| Formula | Space group | System | measured | Theory | Result |
|---|---|---|---|---|---|
| hcp Pt | P6_3/mmc, hexagonal | (0001) biaxial strain, ε = +3% | unstrained Pt (Fm-3m): volume 15.09 Å³/atom (diffraction) | GGA-PBEsol | volume per atom 15.5 Å³ per atom |
| AsTaBr8 | P2/m, monoclinic | at the lattice parameters of SbTaBr8 | - | PBE+D3(BJ) | wavenumber of the lowest-lying optical phonon at the Brillouin zone centre (negative if imaginary) -72.55 cm⁻¹ |
| hexagonal GaN | - | - | - | LDA | wavenumber of the lowest-lying optical phonon at the Brillouin zone centre (negative if imaginary) 139.1 cm⁻¹ |
| NiSb | F-43m, cubic | - | - | TPSS | theoretical band gap 0.00 eV |